Calculated properties

Ba3TiO5 [I4/mcm] by r2SCAN0 -> calculated minimum direct energy gap 5.19 eV, density 5.71 g/cm³, ΔE vs. competing phases -6 meV atom⁻¹
TlLaSe2 [R-3m], temperature: 300 by HSE06 -> c-axis κ_l at T = 300 K obtained by solving the BTE at the HSE06 level 0.65 W/(m·K)
NaLa3Te4 [I4/mmm] by r2SCAN+rVV10 -> formation enthalpy -1.7 eV per atom
ZnIn2SnP4 [I-42m] by AMSET without the carriers' screening of phonons (r2SCAN's bands fitted to HSE06's, with spin-orbit coupling) -> relative contribution of polar optical phonons to hole scattering in the pure crystal at 300 K 86 %, ratio of the maximum p-type power factor along the best axis to the worst-axis power factor at the same carrier concentration (AMSET, 300 K) 1.0, peak thermoelectric power factor (PF) for holes along the most favorable axis calculated with AMSET at 300 K 22.5 μW/(cm K²), AMSET electrical conductivity at 300 K for a hole concentration of 10¹⁹ cm⁻³ 137 S/cm, μ_p from AMSET at 300 K and 10¹⁹ holes/cm³ 85 cm²/(V s)
Sr2CdAs2 [Cmc21] by at 0 K, r2SCAN -> max. clamped EO coefficient r_ij 1.12 pm/V, max. n³r^S/ε (ε parallel to the field) 1.81 pm/V, maximum clamped electro-optic figure of merit n³r 28.7 pm/V
Nb2S9 [P-1] by HSE06 -> calculated minimum direct energy gap 2.07 eV
Zn3Te2Se [Cc] by r2SCAN+rVV10 -> shear modulus 27 GPa, Young's modulus E 69 GPa
MnTi2O2(PO4)2 [P21/c] by r2SCAN+U (remark: the magnetic order is undecided) -> maximum magnetic moment on an individual atom 4.22 μ_B, J_s 0.33 T, energy advantage of parallel spin alignment over the best alternative arrangement 0.0 meV per magnetic atom
Ti3ON [R3c] by anisotropic Eliashberg theory in PBEsol -> superconducting transition temperature from anisotropic Eliashberg theory 5.9 K
SnVO4 [Cmmm] by r2SCAN+U with the gap of HSE06, with independent particles -> k_film(365 nm) 0.10, film RI at 365 nm 2.48
L12 TiRh3 by r2SCAN -> V/N 14 Å³ per atom; vs measured: volume = 13.96 Å³/atom (diffraction)
K2ZnSnTe4 [I-42m] by r2SCAN's bands fitted to HSE06's (with spin-orbit coupling) -> HSE06 band gap of the underlying bands, including spin–orbit coupling 1.12 eV